Simulation summary

monoclinic Cd4HgS4Te (Cm, No. 8), +1.6% biaxial strain in (001), no Poisson relaxation
functional: DFT-HSE06
calculated band gap: 0.97 eV

Fe3Ni (Cmmm)
functional: DFT (LDA)
magnetic moment: 1.88 μB/atom

trigonal Sn2In2Te5 (P-3m1, No. 164), P-3m1 ordering, 29% unlike pairs
functional: DFT-HSE06
calculated band gap: 0.00 eV

tetragonal Mn5Ni (P4/mmm, No. 123)
functional: DFT-PBEsol
remark: doubtful
lattice constant a: 2.446 Å
lattice constant c: 10.47 Å
density: 8.834 g/cm³
mean distance to the nearest neighbour: 2.442 Å

Mn3Pt (P-4m2), -1.6% uniaxial strain along [100]
functional: DFT-PBEsol
lattice constant c: 3.773 Å
density: 11.92 g/cm³
mean distance to the nearest neighbour: 2.559 Å
shortest distance from Pt to its first shell of neighbours: 2.561 Å
longest distance from Pt to its first shell of neighbours: 2.696 Å
mean transverse strain: 0.617 %

In6P3AsSb2 (P3m1), +1% uniaxial strain along [0001]
functional: DFT-r2SCAN
energy relative to the unstrained cell: 0.854 meV/atom
uniaxial stress, positive in tension: 0.944 GPa

tetragonal Ba2NiP2 (I4/mmm, No. 139), 3 GPa
functional: DFT-r2SCAN
lattice constant a: 4.524 Å
lattice constant c: 14.41 Å
density: 4.450 g/cm³
mean distance to the nearest neighbour: 2.513 Å
shortest distance from P to its first shell of neighbours: 2.087 Å
longest distance from P to its first shell of neighbours: 2.087 Å

IrIn6O12 (R-3), +1% uniaxial strain along [0001], other dimensions held
functional: DFT-PBEsol
energy relative to the unstrained cell: 0.774 meV/atom
uniaxial stress, positive in tension: 2.465 GPa

Mn2IrCo2PtAl2 (P-4m2)
functional: SevenNet-0 (machine-learned potential)
volume: 13.3 Å³/atom

tetragonal Ni3Ag3Sn2 (P4mm, No. 99), biaxial ε∥ = -3.6%, (001) plane
functional: DFT-r2SCAN
volume: 15.5 Å³/atom

tetragonal In3N2As (I-4m2, No. 119)
functional: DFT-r2SCAN
remark: without LO-TO splitting
highest zone-center phonon: 486 cm-1

monoclinic YScN2 (C2/m, No. 12), -1.5% [010] uniaxial strain
functional: DFT-r2SCAN
lattice constant a: 5.789 Å
lattice constant b: 9.868 Å
lattice constant c: 5.772 Å
density: 5.177 g/cm³
mean distance to the nearest neighbour: 2.298 Å
shortest distance from Y to its first shell of neighbours: 2.333 Å

orthorhombic RuAgPtNiAl4 (Pmmm, No. 47)
functional: PET-OMat-S (machine-learned potential)
formation energy: -0.61 eV/atom

ludlockite PbFe4As10O22, biaxial ε∥ = -1%, (001) plane
functional: DFT-HSE06
remark: not the ground state
calculated band gap: 2.52 eV

PuAl3 (R-3m), +1.2% uniaxial strain along [11-20]
functional: DFT-PBEsol
remark: not the ground state
density of states within about 0.4 eV of the Fermi level: 1.680 states/eV per atom
spin polarisation near the Fermi level: 72.44 %
largest spin moment on one atom: 4.805 μB
energy relative to the unstrained cell: 0.966 meV/atom
uniaxial stress, positive in tension: 1.329 GPa

Cu2MgCl4 (C2)
functional: DFT-PBEsol
density: 3.237 g/cm³
mean distance to the nearest neighbour: 2.302 Å

orthorhombic KAlTe2 (Immm, No. 71)
functional: SevenNet-l3i5+D3(BJ) (machine-learned potential)
remark: without LO-TO splitting
highest zone-center phonon: 331 cm-1

cubic PtSn (Pm-3m, No. 221)
functional: MACE-MPA-0 (machine-learned potential)
formation energy: -0.23 eV/atom
experiment: PtSn (P63/mmc): formation enthalpy = -117 kJ/mol (give or take 0.022, at 298 K, by direct calorimetry)

tetragonal NiCo6Al (P4/mmm, No. 123)
functional: DFT-PBEsol
density of states within about 0.2 eV of the Fermi level: 1.365 states/eV per atom
spin polarisation near the Fermi level: -68.15 %
shear modulus (Hill average): 84.81 GPa
Young's modulus (Hill average): 225.1 GPa
elastic constant C11: 276.4 GPa
elastic constant C12: 196.6 GPa

trigonal PtCu5Al4 (P3m1, No. 156), biaxial ε∥ = -1.2%, (0001) plane
functional: DFT-HSE06
remark: doubtful
density of states within about 0.2 eV of the Fermi level: 0.331 states/eV per atom

triclinic CaNbVO6 (P-1, No. 2), P-1 ordering, 67% unlike pairs
functional: DFT-r2SCAN
median energy of the optical transitions: 6.726 eV
energy relative to the Cm order: -6.244 meV/atom

Lu2MnIr4As3 (P-4m2)
functional: SevenNet-l3i5 (machine-learned potential)
remark: not the ground state; doubtful: it relaxed to a cell whose proportions differ from the given one's by over 8%
lowest optical phonon at the zone centre (negative if imaginary): 36.63 cm⁻¹

hexagonal WNbS4 (P-6m2, No. 187)
functional: GFN1-xTB (tight binding)
calculated band gap: 0.00 eV

rhombohedral B2Al5As4Bi3 (R3m, No. 160), 2 GPa
functional: DFT-PBEsol
density of states within about 0.4 eV of the Fermi level: 0.159 states/eV per atom